First-principles data

spessartine garnet Al2Mn3O12Si3 by PBE+D3 (remark: D3 may have made this false) → theoretical least direct gap 2.50 eV
NdGaO3 (Pnma) by PBE0 (remark: 4f levels left out) → theoretical least direct gap 6.42 eV; vs measured: smallest direct gap 6.29 eV (generalized ellipsometry)